DFT results

* SnZnSi<sub>2</sub>O<sub>6</sub> [C2/c], +1.5% biaxial strain in the (100) plane: HSE06@PBE computed band gap 4.22 eV
* InAl<sub>2</sub>N<sub>3</sub> [Cmc2<sub>1</sub>], +1.5% uniaxial strain along [001]: PET-OMat-S (machine-learned potential) volume 12.3 Å³ per atom
* low quartz (SiO<sub>2</sub>), +0.75% biaxial strain in the (0001) plane: PBEsol lattice constant a 4.996 Å, lattice constant c 5.448 Å, density 2.542 g/cm³, mean distance to the nearest neighbour 1.621 Å, shortest distance from Si to its first shell of neighbours 1.621 Å, longest distance from Si to its first shell of neighbours 1.624 Å; vs measured: unstrained SiO2 (quartz, P3221): a = 4.91, c = 5.41 Å (powder, natural mineral in iron ore, XRD Rietveld refinement); unstrained SiO2 (α-quartz, P3121): density = 2.655 g/cm³
* ZnTe [F-43m], -3% biaxial strain in the (110) plane: PBE density 5.643 g/cm³, mean distance to the nearest neighbour 2.629 Å, shortest distance from Te to its first shell of neighbours 2.629 Å, longest distance from Te to its first shell of neighbours 2.660 Å, strain normal to the (110) plane 2.286 %; vs measured: unstrained ZnTe (sphalerite, F-43m): density = 5.668 g/cm³
* MoNbN2 [I41/amd]: PBE density of states within about 0.2 eV of the Fermi level 0.594 states/eV per atom
* InGaNSb [P3m1], -0.5% biaxial strain in the (0001) plane: PBEsol lattice constant a 3.851 Å, lattice constant c 6.630 Å, density 6.246 g/cm³, mean distance to the nearest neighbour 2.180 Å, shortest distance from N to its first shell of neighbours 1.931 Å, longest distance from N to its first shell of neighbours 1.931 Å
* Rb2TaCl6 [Fm-3m]: PET-OMat-S (machine-learned potential) longitudinal speed of sound in a polycrystal 2.381 km/s, transverse speed of sound in a polycrystal 1.272 km/s, elastic Debye temperature 135.5 K
* tetragonal PbTiO<sub>3</sub> [P4mm]: PBE computed smallest direct gap 2.234 eV
* HgCdSTe [R3m], -1.5% biaxial strain in the (10-10) plane: PBEsol energy relative to the unstrained cell 2.819 meV/atom, mean in-plane stress, positive in tension -1.003 GPa
* Ga<sub>2</sub>AlAs<sub>3</sub> [P3m1], +2.4% biaxial strain in the (0001) plane, other dimensions held: HSE06 computed band gap 1.09 eV
* Sn<sub>3</sub>SiC<sub>4</sub> [P-43m]: optB86b-vdW electron effective mass 7.78 electron masses
* NaLiMn<sub>3</sub>O<sub>6</sub> [C2]: PBEsol volume 10.5 Å³ per atom
* Ca2TiZrO6 [P4/mmm], at 8 GPa: mBJ electron effective mass 0.73 electron masses
* AuScSe<sub>2</sub> [P3m1]: r²SCAN (remark: doubtful: the gap is so narrow that the bands may be inverted) hole mass (harmonic mean over directions) 0.090 m_e
* Pd [Fm-3m]: r²SCAN lattice constant a 3.908 Å, density 11.84 g/cm³, mean distance to the nearest neighbour 2.764 Å; vs measured: a = 3.88 Å, density = 12 g/cm³ (near STP)
* MgZnS2 [Cm]: r²SCAN electron effective mass 0.24 electron masses
* In<sub>2</sub>TeSe, 2D form: r²SCAN computed smallest direct gap 1.575 eV
* MgV<sub>2</sub>Nb<sub>2</sub>O<sub>9</sub> [Cmc2<sub>1</sub>]: PBE+U largest spin moment on one atom 1.880 μB
* BaSrTi<sub>2</sub>O<sub>6</sub> [P4/mmm]: PET-OMAD-S (machine-learned potential) (remark: without LO-TO splitting) highest zone-center phonon 699 cm⁻¹
* Zn<sub>2</sub>SSe [P3m1], -1.2% biaxial strain in the (0001) plane: r²SCAN lattice constant a 3.858 Å, lattice constant c 25.75 Å, density 4.838 g/cm³, mean distance to the nearest neighbour 2.361 Å, shortest distance from Se to its first shell of neighbours 2.405 Å, longest distance from Se to its first shell of neighbours 2.448 Å
* TiSi<sub>2</sub>O<sub>6</sub> [C2], -2% uniaxial strain along [010]: r²SCAN longest distance from Ti to its first shell of neighbours 1.812 Å, mean transverse strain 0.076 %
* InGaAl2Sb4 [P-42m, no. 111]: PBE (remark: doubtful: the gap is so narrow that the bands may be inverted) electron effective mass 0.02 electron masses
* Ag<sub>2</sub>CuSn [Pm]: LDA (remark: doubtful: it includes the strain energy of another functional's geometry) formation energy 0.09 eV per atom
* Ba<sub>2</sub>ZrTiO<sub>6</sub> [Fm-3m]: HSE06 computed smallest direct gap 3.920 eV
* Pb<sub>2</sub>ZrSnO<sub>6</sub> [P4mm], -3.6% uniaxial strain along [001]: GLLB-SC electron effective mass 0.37 electron masses
* TlAuNAs [R3m], at 3 GPa: PBE density of states at the Fermi level 0.487 states/eV per atom, mean Fermi velocity 6.672 10⁵ m/s
* In<sub>2</sub>AlP<sub>2</sub>As [Imm2]: LDA computed smallest direct gap 0.980 eV
* Mg<sub>2</sub>ZnO<sub>3</sub> [I4/mmm], +0.75% biaxial strain in the (001) plane: PBEsol strain normal to the (001) plane -0.576 %
* TiRu<sub>3</sub>O<sub>8</sub> [P2/m], -3% biaxial strain in the (001) plane, other dimensions held: r2SCAN+D3(BJ) density of states within about 0.4 eV of the Fermi level 0.537 states/eV per atom
* TmMn<sub>12</sub>Fe [Fm-3c]: PBE lattice constant a 11.08 Å
* HfVO<sub>4</sub>, 2D form: PBEsol magnetic moment 0.17 μB per atom
* AlGa<sub>3</sub>O<sub>6</sub> [Cm]: PBEsol computed band gap 2.64 eV; vs measured: Al0.5Ga1.5O3 (alloy, monoclinic beta, C2/m): band gap = 5.15 eV (film, XPS energy loss onset)